DFT results

Experimentally, SiSe2 (Ibam) at ambient pressure has a volume of 28.28 Å³/atom (diffraction). When orthorhombic silicon(IV) selenide (SiSe2) (Ibam) (P = 2 GPa) is calculated with PET-OMat-S+D3(BJ) (machine-learned potential), the volume is 24.2 Å³/atom. We ran r2SCAN on orthorhombic PdV2Ta6 (Immm) and found that its volume is 16.6 Å³/atom. When cubic RhMnZrGe (F-43m) is calculated with BEEF-vdW, the volume is 15.0 Å³/atom. We ran r2SCAN on trigonal Bi2Hg (P-3m1) (remark: doubtful: it relaxed to a cell whose proportions differ from the given one's by over 8%) and found that its volume is 34.2 Å³/atom.